PBEsol run on Ti2Mo3, (100) film, about 13 Å thick ({211} on the underlying cubic axes), with Nb for the outermost Ti finished: computed VBM–CBM gap = 0.00 eV
vdW-DF-C09 run on (100) Ti2Mo2CN surface [I-4m2, no. 119], 8.4 Å film finished: computed VBM–CBM gap = 0.00 eV
HSE06@PBE run on SnPtS4 [P2/m, no. 10], 2D sheet, 4 layers finished: computed VBM–CBM gap = 1.68 eV
HSE03 run on Sb2Se2Te [R3m, no. 160], 2D sheet, 3 layers finished: computed VBM–CBM gap = 0.15 eV
HSE06 run on (100) alpha-cristobalite SiO2 surface, 7.5 Å film finished: computed VBM–CBM gap = 7.43 eV; vs experiment: bulk SiO2 (quartz, P3121): band gap = 9.0 eV (approximate)
PBE run on (100) CuSnO2 surface [P4/nmm, no. 129], 7.6 Å film finished: computed VBM–CBM gap = 0.00 eV
HSE06@PBE run on (11-20) alpha-LiGaO2 surface, 8.7 Å film finished: computed VBM–CBM gap = 4.29 eV; vs experiment: LiGaO2 (Pna21): optical gap = 5.6 eV (at an unstated temperature, on a sample made by ion exchange)
AM05 run on zinc-blende SiGe [F-43m] finished: computed VBM–CBM gap = 0.53 eV; vs experiment: Si0.5Ge0.5 (alloy, amorphous): optical gap = 1.43 eV (film, hydrogenated a-Si,Ge:H, about 50 at.% Ge, magnetron sputtered, Tauc plot)
HSE06@PBE run on In6Se3Te2S, sheet finished: computed VBM–CBM gap = 2.33 eV
PBE run on (11-20) ilmenite-type LiNbO3 surface [R-3, no. 148], 5.2 Å film finished: computed VBM–CBM gap = 3.74 eV; vs experiment: bulk LiNbO3 (R3c): band gap = 3.88 eV (UV absorption edge)
PBEsol run on (10-10) hexagonal InGaO3 surface, 5.8 Å film finished: computed VBM–CBM gap = 1.34 eV; vs experiment: bulk InGaO3 (β-Ga2O3 type, C2/m): band gap = 3.3 eV (approximate)
PBE+rVV10L run on (100) HfO2 surface [P42/nmc, no. 137], 3.5 Å film finished: computed VBM–CBM gap = 3.88 eV; vs experiment: bulk HfO2 (monoclinic, P21/c): band gap = 5.31 eV (powder, 300 K, diffuse reflectance)
PBE run on PdNiSi2 [Pmn21], (100) surface, 8.5 Å film finished: computed VBM–CBM gap = 0.00 eV
rev-vdW-DF2 run on Sn2S3Se [Cm], sheet, 2 layers finished: computed VBM–CBM gap = 0.92 eV
B3LYP run on Zr2HfTiO8 [Immm, no. 71] finished: computed VBM–CBM gap = 4.47 eV
PBE run on (010) Ba3Al2Si2 surface [Immm, no. 71], 10.2 Å film finished: computed VBM–CBM gap = 0.00 eV